Calculated properties

We ran MACE-MPA-0 (machine-learned potential) on ordered ZnS0.2Se0.6Te0.2 in R3m, No. 160 and found that its mean atomic volume is 24.1 Å³ per atom.

When Mo3PtSe2S2Te4 in Cm, No. 8 is calculated with DFT-r2SCAN, the mean atomic volume is 23.3 Å³ per atom.

When AgNiO2 in C2/c, No. 15 is calculated with DFT-r2SCAN, the mean atomic volume is 11.4 Å³ per atom. In experiments on AgNiO2 (R-3m), the volume is 11.45 Å³/atom (diffraction).

When Sc8As4SbPSe2 in C2/m, No. 12 is calculated with PET-MAD-S 1.6 (machine-learned potential), the mean atomic volume is 20.9 Å³ per atom.

When Sr2SnTe3 in C2/c is calculated with DFT-PBEsol, the mean atomic volume is 35.0 Å³ per atom.

When SrSnZnSb2 in Cmc21, No. 36 is calculated with DFT-r2SCAN, the mean atomic volume is 29.9 Å³ per atom.

When HfV8W3 in P3m1, No. 156 is calculated with DFT-r2SCAN, the mean atomic volume is 14.6 Å³ per atom.

When Ba2N in R-3m, No. 166 is calculated with DFT (LDA), the mean atomic volume is 31.0 Å³ per atom. As measured, it has a volume of 35.03 Å³/atom (293 K, diffraction).

When LaRu2Ge2 in I4/mmm, No. 139 is calculated with DFT-PBEsol, the mean atomic volume is 18.3 Å³ per atom.

When ordered Sr0.5Ca0.5InAlSe4 in P422, No. 89 is calculated with DFT-r2SCAN, the mean atomic volume is 28.1 Å³ per atom.

We ran DFT-PBEsol on CaMgCo3O8 in Cm, No. 8 and found that its mean atomic volume is 10.3 Å³ per atom.

We ran SevenNet-l3i5 (machine-learned potential) on AgCuAl3 in P-3m1, No. 164 and found that its mean atomic volume is 16.9 Å³ per atom.

We ran r²SCAN+SOC on RhPd8 in I4/mmm, No. 139 and found that its mean atomic volume is 14.8 Å³ per atom.

When Ta2C in Pnma is calculated with DFT-r2SCAN, the mean atomic volume is 13.8 Å³ per atom. As measured, Ta2C (P-3m1) has a volume of 13.77 Å³/atom (293 K, diffraction).

We ran r²SCAN+D3(BJ) on ordered Al0.25Ga0.75Te0.25Se0.25S0.5 in Cm, No. 8 and found that its mean atomic volume is 24.5 Å³ per atom.

We ran MACE-MPA-0 (machine-learned potential) on Li2B2Se3S in C2 and found that its mean atomic volume is 17.2 Å³ per atom.